crystal  symmetry  case  measured  method  remark  result
MnPdGe  P-62m  -  volume 15.17 Å³/atom (diffraction)  r²SCAN  -  atomic volume 15 A^3/atom
BaSrHfTiO6  Pmm2  -  -  GGA-PBE  -  mean bond length at the Hf site for 6-fold coordination 2.089 Å
W₄Se₇Te  P3m1, #156  neutral vacant W site (Vac_W) (site 3 of 4), 36-atom supercell, elemental reference states  -  GGA-PBE  doubtful: it includes the strain energy of another functional's geometry  ΔEf 4.6 eV
wurtzite SnC  P6₃mc, #186  -  -  LDA  -  E_form 0.8 eV atom⁻¹
GaIn₂P₃  P3m1, #156  substitutional Ge on the In site (Ge_In) (site 2 of 2), 1/8 substitution  -  GGA-PBE  -  substitutional energy 0.9 eV
rhombohedral GeSe  R3m  sheet, 3 layers  GeSe (Pnma): work function 5.27 eV (photoemission)  GGA-PBE  doubtful  workfunction 3.6 eV
RbMgBO3  P63/mmc  neutral Mg vacancy, 36-atom cell  -  mBJ  -  total magnetization of the cell 2 μ_B; highest spin moment of any atom 0.169 μ_B
Ta3W3C5  Cm  -  -  GGA-PBEsol  -  mean bond length at the Ta site for 5-fold coordination 2.186 Å
CdHgZnS3  P3m1  neutral Cd-on-Hg antisite, 24-atom cell  -  GGA-PBE  -  average outward displacement of the defect's nearest neighbors -0.018 Å; maximum change in position of a host atom 0.024 Å
galena (PbS)  -  (001) face, 9.0 Å thick  PbS (Fm-3m): electron affinity 4.6 eV (300 K)  r²SCAN  -  electron affinity 3.4 eV
ZrHf₃  Imm2, #44  -  -  GGA-PBE  -  atomic volume 23 A^3/atom
Al₂AgCo (110) surface  P4mm, #99  6.8 Å thick  -  EAM (force field)  -  surface energy 1.1 J/m2
ScYN₂  P4/mmm, #123  -  -  SevenNet-l3i5 (machine-learned potential)  -  wavenumber of the lowest-lying optical phonon at the Brillouin zone centre (negative if imaginary) 142.1 1/cm
α-Si₃N₄  P31c, #159  -  formation enthalpy -828.7 kJ/mol (powder, 298.15 K, fluorine combustion calorimetry)  SCAN  doubtful: it includes the strain energy of another functional's geometry  E_form -1.3 eV atom⁻¹
Pb3SSeTe  Imm2  -  -  PET-OMat-S (machine-learned potential)  -  atomic volume 31 A^3/atom
MoHfC  P3m1, #156  -  -  GGA-PBE  without LO-TO splitting  top zone-centre optical mode 610 1/cm
ε-HfH₂ (100) surface  -  6.9 Å thick  -  PBE+SOC  -  surface energy 1.8 J/m2
millerite (NiS)  R3m  (11-20) surface, 14.1 Å film  -  GGA-PBE  -  workfunction 5.1 eV
GaAlAs₂  P4/mmm, #123  -  -  GFN1-xTB (tight binding)  -  Hill-averaged shear modulus GH 28.63 GPa; E_Hill 76.55 GPa; energy of mixing ΔE_mix (reference states: AlAs and GaAs, both in space group Fm3̄m) -15.82 meV per atom; Poisson's ratio from the Hill-averaged bulk and shear moduli 0.337; polycrystalline longitudinal elastic wave velocity vl 4.519 km/s; shear sound speed (polycrystalline) 2.240 km/s
Zn₂CaSb₂ (112̄0) surface  P3̄m1, #164  6.7 Å thick  -  GGA-PBEsol  doubtful: it includes the strain energy of another functional's geometry  surface energy 0.7 J/m2
Pb₂SSe (110) surface  P4/mmm, #123  6.0 Å thick  -  HSEsol  -  electron affinity 2.9 eV
Zr3S4Se2  C2/m  sheet, 1 layer  -  LDA  -  hole effective mass (harmonic mean over directions) 0.191 m0
CdPbTe₂  R3̄m, #166  substitutional Sb on the Pb site (Sb_Pb), 1/7 substitution  -  GGA-PBE  -  electronic density of states near the Fermi level (within about 0.4 eV) 0.163 states/eV per atom
alpha-SnO  P4/nmm, #129  2D sheet, N = 2 layers  SnO (P4/nmm): ionisation energy 4.65 eV (film, p-type, measured in air, photoelectron spectroscopy in air)  LDA  -  ionization potential 4.6 eV
LuYGe₂O₇  C2, #5  -  -  r²SCAN  -  mean bond length at the Ge site for 4-fold coordination 1.754 Å
GeSnO₄  P2₁, #4  -  -  RPBE+D3  doubtful: it includes the strain energy of another functional's geometry  E_form -1.4 eV atom⁻¹
NbBiK₂O₆  Fm3̄m, #225  substitutional W on the Bi site (W_Bi), 1/4 substitution  -  RPBE  -  theoretical E_LUMO − E_HOMO 0.000 eV
NiW₂  I4/mmm, #139  -  -  GGA-PBE  -  E_form 0.3 eV atom⁻¹
ZnTe (110) surface  F4̄3m, #216  17.2 Å thick  ionisation energy 5.76 eV ((110) face)  r²SCAN  -  ionization potential 5.4 eV
Ge2Si  I-4m2  neutral Ge vacancy (next to 4 Si), 30-atom cell  -  GGA-PBE  -  average outward displacement of the defect's nearest neighbors -0.333 Å; maximum change in position of a host atom 0.336 Å
Sn₆SiGeO₁₆  Pmmm, #47  -  -  MACE-MPA-0 (machine-learned potential)  -  Hill-averaged shear modulus GH 90.54 GPa; E_Hill 233.3 GPa; maximum phonon frequency at Γ (simulation cell) 762.8 1/cm; energy of mixing ΔE_mix (reference states: Sn₃GeO₈ and Sn₃SiO₈, both in space group Immm) 2.138 meV per atom
BiSb3Se2Te4  Cm  sheet, 2 layers  -  PBE+D3(BJ)  -  cleavage energy Ecl 0.4 J/m2